Simulation summary

DFT-r2SCAN predicts that In<sub>5</sub>Ga<sub>2</sub>Sb<sub>3</sub>As<sub>4</sub> [R3m] (-2.4% strain applied along the [0001] axis) has an a of 4.398 Å, a length of lattice vector c of 73.35 Å, a theoretical density of 5.590 g/cm^3, an average nearest-neighbor distance ⟨d<sub>NN</sub>⟩ of 2.616 Å, a shortest center-to-vertex distance in the In coordination polyhedron of 2.608 Å and a longest In bond length in the first coordination shell of 2.794 Å.

DFT-r2SCAN gives Sr2PdCu [R3m] an a of 4.373 Å, a length of lattice vector c of 23.42 Å, a theoretical density of 4.435 g/cm^3, an average nearest-neighbor distance ⟨d<sub>NN</sub>⟩ of 2.858 Å, a shortest center-to-vertex distance in the Pd coordination polyhedron of 2.525 Å and a longest Pd bond length in the first coordination shell of 2.525 Å.

DFT-HSE06 predicts that RbAu3Te2 [P-3m1] (remark: doubtful: two programs disagree under PBEsol) has an a of 6.404 Å and a length of lattice vector c of 6.127 Å.

DFT-r2SCAN predicts that LuB [P2<sub>1</sub>/m] has an a of 3.439 Å, a b lattice parameter of 3.152 Å, a length of lattice vector c of 6.344 Å, a theoretical density of 9.321 g/cm^3, an average nearest-neighbor distance ⟨d<sub>NN</sub>⟩ of 2.123 Å and an average nearest-neighbor distance around Lu (CN = 6) of 2.610 Å.

DFT-r2SCAN gives Nb<sub>4</sub>Pt [Fmmm] an a of 3.491 Å, a b lattice parameter of 4.375 Å, a length of lattice vector c of 22.76 Å, a theoretical density of 10.83 g/cm^3, an average nearest-neighbor distance ⟨d<sub>NN</sub>⟩ of 2.774 Å and an average nearest-neighbor distance around Nb (CN = 14) of 3.036 Å.

DFT-r2SCAN gives La<sub>3</sub>YS<sub>6</sub> [P3m1] ((11-20) biaxial strain, ε = -0.5%) an a of 4.575 Å, a length of lattice vector c of 14.24 Å, a theoretical density of 4.466 g/cm^3, an average nearest-neighbor distance ⟨d<sub>NN</sub>⟩ of 2.830 Å, a shortest center-to-vertex distance in the S coordination polyhedron of 2.717 Å and a longest S bond length in the first coordination shell of 3.701 Å.

DFT-PBEsol gives Sb<sub>2</sub>Al<sub>3</sub>P<sub>5</sub> [I-4m2] (at 3 GPa) an a of 3.775 Å, a length of lattice vector c of 31.18 Å, a theoretical density of 3.583 g/cm^3, an average nearest-neighbor distance ⟨d<sub>NN</sub>⟩ of 2.418 Å and an average Sb-site bond length (4 nearest neighbors) of 2.640 Å.

DFT-HSE06 gives In<sub>2</sub>Ti<sub>2</sub>O<sub>7</sub> [C2/m] ((001) biaxial strain, ε = -3%) an a of 6.272 Å, a b lattice parameter of 8.800 Å, a length of lattice vector c of 5.352 Å, a theoretical density of 4.982 g/cm^3, an average nearest-neighbor distance ⟨d<sub>NN</sub>⟩ of 1.866 Å and a shortest center-to-vertex distance in the O coordination polyhedron of 1.771 Å.

DFT-r2SCAN gives Ba<sub>2</sub>IrO<sub>4</sub> [I4/mmm] ((110) biaxial strain, ε = -1%) an a of 4.006 Å, a length of lattice vector c of 13.22 Å, a theoretical density of 8.310 g/cm^3, an average nearest-neighbor distance ⟨d<sub>NN</sub>⟩ of 2.198 Å, a shortest center-to-vertex distance in the Ba coordination polyhedron of 2.636 Å and a longest Ba bond length in the first coordination shell of 2.860 Å. As measured, unstrained Ba2IrO4 (K2NiF4-type layered perovskite, tetragonal, I4/mmm) has a = 4.03, c = 13.333 Å.

r2SCAN+D3(BJ) gives OsHBr<sub>6</sub> [C2/m] (at 8 GPa) an a of 5.929 Å, a b lattice parameter of 10.21 Å, a length of lattice vector c of 5.946 Å, a theoretical density of 6.643 g/cm^3, an average nearest-neighbor distance ⟨d<sub>NN</sub>⟩ of 2.129 Å and a shortest center-to-vertex distance in the Os coordination polyhedron of 2.405 Å.

DFT-PBEsol predicts that Co<sub>2</sub>PtNiSi<sub>2</sub> [P-4m2] has an a of 3.780 Å, a length of lattice vector c of 5.342 Å, a theoretical density of 9.310 g/cm^3, an average nearest-neighbor distance ⟨d<sub>NN</sub>⟩ of 2.301 Å and an average nearest-neighbor distance around Si (CN = 8) of 2.315 Å.

DFT-r2SCAN predicts that ordered Mn<sub>2</sub>Ga<sub>0.5</sub>Al<sub>0.5</sub> [Cmmm] ((001) biaxial strain, ε = -3.6%) has an a of 3.786 Å, a b lattice parameter of 8.496 Å, a length of lattice vector c of 4.020 Å, a theoretical density of 8.127 g/cm^3, an average nearest-neighbor distance ⟨d<sub>NN</sub>⟩ of 2.316 Å and a shortest center-to-vertex distance in the Ga coordination polyhedron of 2.416 Å.

DFT-r2SCAN predicts that Pt<sub>5</sub>InGe [P4/mmm] has an a of 3.991 Å, a length of lattice vector c of 7.182 Å, a theoretical density of 16.88 g/cm^3 and an average nearest-neighbor distance ⟨d<sub>NN</sub>⟩ of 2.604 Å.

DFT-r2SCAN gives ordered In<sub>0.8</sub>Al<sub>0.2</sub>As [R3m] an a of 4.258 Å, a length of lattice vector c of 52.18 Å, a theoretical density of 5.234 g/cm^3 and an average nearest-neighbor distance ⟨d<sub>NN</sub>⟩ of 2.583 Å.

DFT-r2SCAN predicts that HfZrMoRh [P4mm] (at 6 GPa) has an a of 3.255 Å, a length of lattice vector c of 6.522 Å, a theoretical density of 11.26 g/cm^3, an average nearest-neighbor distance ⟨d<sub>NN</sub>⟩ of 2.814 Å, a shortest center-to-vertex distance in the Zr coordination polyhedron of 2.820 Å and a longest Zr bond length in the first coordination shell of 2.836 Å.

HSE06+D3 predicts that Ca<sub>2</sub>In<sub>2</sub>S<sub>5</sub> [P-3m1] ((0001) biaxial strain, ε = +1.6%) has an a of 4.080 Å, a length of lattice vector c of 16.05 Å, a theoretical density of 3.373 g/cm^3, an average nearest-neighbor distance ⟨d<sub>NN</sub>⟩ of 2.555 Å, a shortest center-to-vertex distance in the In coordination polyhedron of 2.363 Å and a longest In bond length in the first coordination shell of 2.556 Å.